α-trisilicon tetranitride, +1% biaxial strain parallel to (0001), zero out-of-plane strain; r2SCAN; theoretical E_gap: 5.1 eV; vs experiment: unstrained Si3N4 (P31c): optical gap = 5.6 eV (powder, diffuse reflectance edge)
LuCu4Al8 (I4/mmm), +1% biaxial strain in the (001) plane; r2SCAN; theoretical E_gap: 0.0 eV
CoGeTe2 (C2/m, no. 12); PBE (remark: doubtful: it includes the strain energy of another functional's geometry); formation energy: 0.1 eV/atom
ordered Cd0.5Zn0.5S (P-3m1, no. 164); r²SCAN+rVV10; average electron effective mass: 0.25 m_0
yttrium monoaluminate (YAlO3) (P3m1, no. 156); PBEsol (remark: without LO-TO splitting); highest optical phonon frequency at Γ: 734 cm^-1
Ru2GaP (P21); MACE-MPA-0 (machine-learned potential); B_0: 166 GPa
CrFePd6 (I4mm); SevenNet-0 (machine-learned potential); formation energy: -0.1 eV/atom
Au4AgIn2Sn (Pmm2, no. 25), uniaxially strained by -2.25% along [100]; LDA; average DOS within approximately ±0.2 eV of the Fermi level: 0.319 states/eV per atom
HgGeO3 (R32, no. 155); PBEsol (remark: doubtful); average DOS within approximately ±0.2 eV of the Fermi level: 0.036 states/eV per atom
NaBiGe2P4 (I-4, no. 82); PET-OMat-S (machine-learned potential); volume per atom: 24 Å³ per atom
rutile TiO2 (P42/mnm), -1% biaxial strain in the (001) plane; r2SCAN (remark: doubtful); average electron effective mass: 0.88 m_0; vs experiment: unstrained TiO2 (anatase, I41/amd): electron mass = 1 m_e (approximate)
hexagonal disodium carbonate, ε_biax = +3% in the (0001) plane; PBE (remark: doubtful); harmonic mean of the directional hole effective masses: 2.326 m_0